Simulation summary

* BaSrTi2O6 (space group Imm2): HSE06 hybrid DFT calculated minimum direct band gap 3.473 eV; vs measured: BaSrTi2O6 (alloy, Pm-3m): smallest direct gap 3.96 eV (film, optical transmittance)
* hafnium disulfide, 2D form: HSE06 hybrid DFT calculated minimum direct band gap 2.531 eV
* Hf2Sn3O10 (space group Cmmm): AM05 calculated minimum direct band gap 2.134 eV
* tetragonal Ge3Si (space group P-4m2, No. 115), [100], [001] shear strain component = +1.5%: TPSS calculated minimum direct band gap 0.547 eV
* orthorhombic PZT 50/50 (space group Pmm2, No. 25), uniaxial [010] strain of -1.5%: PBEsol0 calculated minimum direct band gap 4.293 eV
* corundum-type indium(III) oxide (space group R-3c, No. 167), ε_biax = -1% in the (0001) plane: PBE0@PBE calculated minimum direct band gap 3.170 eV; vs measured: unstrained In2O3 (cubic, Ia-3): band gap 2.8 eV (direct)
* rutile (titanium dioxide), ε_biax = -0.5% in the (001) plane: DFT (PBEsol) calculated minimum direct band gap 1.864 eV; vs measured: unstrained TiO2 (rutile, P42/mnm): smallest direct gap 3.2 eV
* cubic TiZrBa2O6 (space group Fm-3m, No. 225), ε_biax = +1.5% in the (001) plane: DFT (PBEsol) calculated minimum direct band gap 2.183 eV
* rhombohedral AlBiO3 (space group R3c, No. 161), under 5 GPa pressure: HSE03 calculated minimum direct band gap 3.782 eV
* trigonal GeSi3O8 (space group P321, No. 150), ε_biax = +1% in the (0001) plane: DFT (PBE) calculated minimum direct band gap 4.568 eV
* orthorhombic zirconium disulfide (space group Pca2_1, No. 29): DFT (PBEsol) calculated minimum direct band gap 1.112 eV
* orthorhombic MoWO6 (space group Cmmm, No. 65): HSE06 hybrid DFT calculated minimum direct band gap 1.196 eV